DFT results

## RbNbO3 (R3m)
hybrid DFT (HSE06) results
theoretical smallest direct gap: 4.864 eV

## Bi2SSeTe (P21/m)
DFT (LDA) results
bulk modulus: 36 GPa

## Ru2YGe2 (I4/mmm)
DFT (r2SCAN) results
volume: 17.6 Å³/atom
experimental value: volume = 17.56 Å³/atom (diffraction)

## PbGe8Si3 (P3m1), under an applied pressure of 4 GPa
PET-OMAD-S (machine-learned potential) results
remark: without LO-TO splitting
highest zone-center phonon frequency: 402 cm-1